Q: What does HSE give for BeHg4Se5 (I-4)?
A: The V/N is 26 A^3/atom.

Q: What does DFT-LDA give for InVO4 (Cmcm) (-1.5% biaxial strain in the (100) plane)?
A: The V/N is 13 A^3/atom.
As measured, unstrained InVO4 (Cmcm) has a volume of 13.53 Å³/atom (diffraction).

Task: estimate the PBEsol+D3(BJ) result for SrCaNI (P-6m2).
Answer: V/N 23 A^3/atom

Task: estimate the r²SCAN result for NbB4 (Immm).
Answer: V/N 9 A^3/atom

Q: What does HSE give for AlRhPdZn (Imm2)?
A: The V/N is 14 A^3/atom.

Q: What does mBEEF give for AlBP2 (R3m)?
A: The V/N is 16 A^3/atom.

Q: What does SG4 give for BC8 Si (+3% uniaxial strain along [001])?
A: The V/N is 18 A^3/atom.
In the lab, unstrained Si (Ia-3) shows a volume of 18.26 Å³/atom (diffraction).

Task: estimate the GGA-PBEsol result for Be4S3O (P-43m).
Answer: V/N 12 A^3/atom

Task: estimate the r²SCAN result for In3AlP2As2 (Cm).
Answer: V/N 26 A^3/atom

Task: estimate the r²SCAN result for PbZn3Te4 (P-43m).
Answer: V/N 33 A^3/atom

Task: estimate the GGA-PBEsol result for V6Mo3Al2Zn (Immm).
Answer: V/N 14 A^3/atom

Q: What does r²SCAN give for HfZr2TaN4 (P3m1)?
A: The V/N is 12 A^3/atom.

Q: What does PET-OMat-S (machine-learned potential) give for Fe2CrCSn (P4/mmm) (-1.5% uniaxial strain along [001])?
A: The V/N is 12 A^3/atom.

Task: estimate the r²SCAN result for MoP2 (C2/m).
Answer: V/N 15 A^3/atom

Q: What does SevenNet-0 (machine-learned potential) give for Ti2NiAu (P4mm)?
A: The V/N is 15 A^3/atom.

Task: estimate the DFT-LDA result for TiCo2Ga (Fm-3m) (+4.5% biaxial strain in the (001) plane) (remark: doubtful).
Answer: V/N 12 A^3/atom
When unstrained TiCo2Ga (Fm-3m) is measured, the volume is 12.50 Å³/atom (diffraction).